DFT results

| Formula | Symmetry | Case | Method | Remark | Result | experiment |
|---|---|---|---|---|---|---|
| intermetallic Ba₂CoAl | R3m | - | DFT-r2SCAN | - | min. optical phonon freq. at Γ (imag. as negative) 36.08 cm-1 | - |
| C₂H₆Hg₂O₆S₂ | C2/c | pressure: 6 GPa | DD-RSH-CAM | - | theoretical minimum direct band gap 5.598 eV | - |
| Cs₂KYBr₆ (cesium potassium yttrium bromide) | Fm3̄m | +3.6% biaxial strain in (001), no Poisson relaxation | DFT-PBEsol | - | elastic strain energy 10.35 meV/atom; mean in-plane normal stress in the tension-positive convention 1.113 GPa | - |
| Ba₂SrTlO (barium strontium thallium oxide) | P4/mmm | - | MACE-MPA-0 (machine-learned potential) | - | formation energy from the elements -1.26 eV/atom | - |
| ZrSnSe2S2 | P-4 | +2.4% biaxial strain in the (110) plane | DFT-r2SCAN | - | unit cell dimension c 10.90 Å; ρ_calc 3.714 g/cm3; mean nearest-neighbour distance 2.469 Å; shortest S–neighbor distance in the first coordination shell 2.408 Å; maximum distance from S to its first-shell neighbors 2.429 Å; perpendicular strain ε⊥ along the (110) normal -2.047 % | - |
| CdCaPH | R3̄m | - | DFT-HSE06 | doubtful: it includes the strain energy of another functional's geometry | formation energy from the elements -0.63 eV/atom | - |
| SnCdAg₂STe₃ | Cc | - | MS-B86bl | doubtful: the gap is so narrow that the bands may be crossed or inverted | theoretical Eg 0.05 eV | - |
| Ni₄BPb | P4/mmm | - | PET-OMat-S (machine-learned potential) | - | elastic constant C44 28.18 GPa; ν (Hill average) 0.364; longitudinal sound velocity vl (polycrystalline) 4.480 km s⁻¹; shear sound speed (polycrystalline) 2.070 km s⁻¹; θD^el 294.4 K | - |
| gallium(III) selenide | Pnma | at the lattice parameters of Sb₂Se₃ | r2SCAN+rVV10 | doubtful | n(193 nm) 1.753; k (193 nm) 1.849 | unstrained Ga2Se3 (F-43m): refractive index = 2.7 (Wemple-DiDomenico fit to the index from reflectance below the gap) |
| intermetallic W₂Ru | P3̄m1 | - | DFT-r2SCAN | - | incompressibility 309 GPa | - |
| BaSr₂CdTe₄ (barium strontium cadmium telluride) | P2/m | - | WC | - | V/N 35.2 Å3/atom | - |
| intermetallic FeIr₆Cu | P4/mmm | uniaxial strain ε = -3.6% along [110] | DFT-HSE06 | - | N(E) within ~0.2 eV of EF 0.649 states/eV per atom; spin polarization near EF -19.44 %; largest local magnetic moment (spin contribution) 3.605 Bohr magnetons | - |
| Fe₄CoCu₃B₄ (iron cobalt copper boride) | Amm2 | - | PBEsol+DMFT | - | highest long-lived on-site d-electron moment in the paramagnetic (PM) phase 1.310 Bohr magnetons; largest instantaneous d-shell moment m_inst 2.093 Bohr magnetons; quasiparticle mass enhancement factor m*/mb 2.615 | - |
| K₅AuCl₄ (potassium gold chloride) | C2/m | - | DFT-HSE06 | - | theoretical Eg 3.94 eV | - |
| intermetallic FeRhNi₄ | Amm2 | - | DFT-r2SCAN | - | N(E) within ~0.2 eV of EF 0.755 states/eV per atom; spin polarization near EF -68.46 %; largest local magnetic moment (spin contribution) 3.132 Bohr magnetons | - |
| intermetallic MgSc₅Cu₃Ni₃ | Imm2 | - | DFT-HSE06 | - | theoretical Eg 0.00 eV | - |